Calculated properties

Task: estimate the HSE06 hybrid DFT result for Pb₄S₂SeTe (#99).
Answer: calculated electronic band gap 0.79 eV

Q: What does HSE06 hybrid DFT give for alpha-AgGaO2 (R-3m) (-3% uniaxial strain along [0001])?
A: The calculated electronic band gap is 2.23 eV.
Experimentally, unstrained AgGaO2 (3-layer polytype, R-3m) has a band gap of 2.5 eV (powder, diffuse reflectance).

Task: estimate the HISS result for AgSn2 (I4/mcm) (on the lattice of AgIn2).
Answer: calculated electronic band gap 0.00 eV

Task: estimate the r2SCAN meta-GGA result for ordered CdS₀.₅Te₀.₅ (#122).
Answer: calculated electronic band gap 1.18 eV

Task: estimate the TASK result for ZnPb4SSe4 (Imm2).
Answer: calculated electronic band gap 1.02 eV

Task: estimate the r2SCAN0 result for BiInS₃ (#11).
Answer: calculated electronic band gap 2.84 eV
In the lab, BiInS3 (Pnma) shows a band gap of 1.3 eV (film, 500 nm, optical absorption).

Q: What does r2SCANh give for SnSe₂O₆ (#14) ((100)-plane biaxial strain: -1.2%)?
A: The calculated electronic band gap is 4.85 eV.

Q: What does DFT-LDA give for Au₆Cu (#123)?
A: The calculated electronic band gap is 0.00 eV.